Lu2CI2 in #166 was studied in r2SCAN+rVV10, where its density of states effective mass for electrons equals 1.9 m_e, its electron effective density of states (Nc) at 300 K equals 6.4e+19 cm^-3, its energy of the next conduction band above the lowest one equals 2.87 eV, its effective mass of a hole (m*h) equals 0.59 m_e, its effective hole mass for density of states calculations equals 1.3 m_e and its Nv at 300 K equals 3.6e+19 cm^-3. Within r2SCAN+rVV10, CdSr2BaBr8 in #10 is found to have a closest Cd–Br contact distance of 2.78 angstrom, a closest Sr–Br contact distance of 3.04 angstrom and a closest Ba–Br contact distance of 3.16 angstrom. Within r2SCAN shifted to the HSE06 gap, SrTiN2 in P4/nmm is found to have a calculated onset–gap separation (E_onset − E_gap) of 0.00 eV, a direct absorption edge (α = 10 μm⁻¹) of 3.30 eV, an α at 589 nm (direct transitions only) of 8.6 per μm and a η_max of an ideal 0.5 μm thick solar cell (direct transitions only) of 23.6 %. Within r²SCAN, half-Heusler SnNiTi is found to have a bulk modulus B of 137 GPa. When SnNiTi (F-43m) is measured, the bulk modulus is 124.9 GPa. Within r2SCAN+U, NpMnCsCl6 in #74 is found to have a formation energy of -2.09 eV per atom. Within r2SCAN+U, Y2CoAlO6 in P21/c is found to have an effective mass of holes at 5° to the bc-plane normal of 3.2 m_e, a hole eff. mass (b direction) of 3.6 m_e and a hole eff. mass (5° from c) of 4.5 m_e. MoAgRbCl6 in #149 was studied in HSE06, where its calculated minimum vertical gap between the valence and conduction bands equals 1.31 eV. The 99Ru nuclear gamma resonance (NGR) spectrum of RuV3Ta2 in #166 was studied in r²SCAN, where its Ru Mössbauer isomer shift with respect to ruthenium metal equals 0.36 mm/s, its electric quadrupole interaction parameter eQV_zz for ruthenium equals 0.07 mm/s, its principal EFG component Vzz at the Ru site equals 0.86 ×10²¹ V/m² and its Ru-site field-gradient asymmetry parameter equals 0.00.